## ZnHg4S4Te (space group Imm2)
HSE06 results
calculated smallest direct gap: 0.170 eV

## α-WO3 (space group P4/ncc), uniaxial strain ∥ [110]: -3%
EV93 results
calculated smallest direct gap: 1.581 eV
measured: unstrained WO3 (P21/c): smallest direct gap 3.5 eV (direct optical gap, photoelectrochemical)

## CdMg2O3 (space group P-3m1), biaxially strained by +0.8% in the (10-10) plane
HSE06 results
calculated smallest direct gap: 3.526 eV

## PdMgF6 (space group Fm-3m)
GW (G0W0 from r2SCAN) results
calculated smallest direct gap: 5.564 eV

## Au4RbKCs2Se4 (space group Imm2), uniaxial strain ∥ [100]: -2%
HSE06 results
calculated smallest direct gap: 2.881 eV

## InSbSSe2 (space group P3m1)
PBE0 results
calculated smallest direct gap: 1.448 eV

## ordered Hf0.2Ti0.8S2 (space group C2/m), biaxially strained by +0.8% in the (001) plane
HSE06 results
calculated smallest direct gap: 0.981 eV

## InBi3Se3Te3 (space group R3m)
HSE06+D3(BJ) results
calculated smallest direct gap: 1.007 eV

## KBTiO4 (space group I-4)
DD-r2SCANH results
calculated smallest direct gap: 7.597 eV

## ZnCd2MgSe4 (space group R3m)
HSE06 results
calculated smallest direct gap: 1.835 eV

## orthorhombic GeSe
HSE06 results
calculated smallest direct gap: 1.411 eV
measured: smallest direct gap 1.15 eV (single crystal, room-temperature absorption)

## Cs3LiMoWO8 (space group P3m1)
mTASK results
calculated smallest direct gap: 5.720 eV

## monoclinic NbAlO4, biaxially strained by -1% in the (001) plane
HSE06 results
calculated smallest direct gap: 5.380 eV

## Cs3Li2I5 (space group Imm2)
PBEsol results
calculated smallest direct gap: 3.700 eV

## Ga2S3 (space group Imm2), biaxially strained by -0.5% in the (001) plane
GW (G0W0 from r2SCAN) results
calculated smallest direct gap: 3.204 eV
measured: unstrained Ga2S3 (Cc): band gap 3.2 eV

## MgCdSSe (space group P3m1)
GLLB-SC results
calculated smallest direct gap: 2.821 eV

## AgAlCl3Br (space group P1), on the lattice of AgGaCl3Br
LDA results
calculated smallest direct gap: 3.212 eV

## SnSrK2Te4 (space group I-42m), uniaxial strain ∥ [100]: +0.75%
EV93 results
calculated smallest direct gap: 1.350 eV

## GaB4As3PSb (space group P1), uniaxial [100] strain of -2.4%, laterally clamped
HSE06 results
calculated smallest direct gap: 2.568 eV

## Ag3As11 (space group Cm), biaxially strained by +2% in the (001) plane
r2SCAN results
calculated smallest direct gap: 0.956 eV

## wolframite-type TaGaO4, biaxially strained by +1.2% in the (001) plane
B3LYP results
calculated smallest direct gap: 5.568 eV
energy relative to the unstrained cell: 3.282 meV/atom
mean in-plane stress, positive in tension: 3.924 GPa

## Sn3HfS3Se5 (space group P3m1), uniaxial strain ∥ [11-20]: +0.5%
HSE06+D3(BJ) results
calculated smallest direct gap: 1.492 eV
energy relative to the unstrained cell: 0.217 meV/atom
uniaxial stress, positive in tension: 0.594 GPa

## In2Sc3La2N7 (space group R3m), at the lattice parameters of Y2Sc3In2N7
r2SCAN+D3(BJ)+SOC results
calculated smallest direct gap: 1.043 eV

## Al2In3P4Sb (space group Imm2), at the lattice parameters of In3Al2P4As
r2SCAN results
calculated smallest direct gap: 1.073 eV

## SeOF2 (space group P2_1/m), at a pressure of 1 GPa
HSE06+D3 results
calculated smallest direct gap: 5.691 eV

## CsKPdGe2 (space group P-6m2)
HSE06 results
calculated smallest direct gap: 0.883 eV

## ZnTl2F4 (space group I4/mmm)
r2SCAN results
calculated smallest direct gap: 4.025 eV

## zircon-type HfSiO4, biaxially strained by -1% in the (110) plane
mBJ results
calculated smallest direct gap: 7.378 eV

## Al3P2As (space group Imm2)
HSE06 results
calculated smallest direct gap: 2.295 eV

## V2CaO6 (space group C2/m)
PBE0 results
calculated smallest direct gap: 5.253 eV

## Zn2MgO3 (space group I4/mmm), biaxially strained by +1.6% in the (001) plane
B1WC results
calculated smallest direct gap: 4.023 eV
measured: Zn2MgO3 (alloy, P63mc): band gap 3.99 eV (film, optical transmission)

## SrPtO3 (space group Imma)
HSE06 results
calculated smallest direct gap: 1.400 eV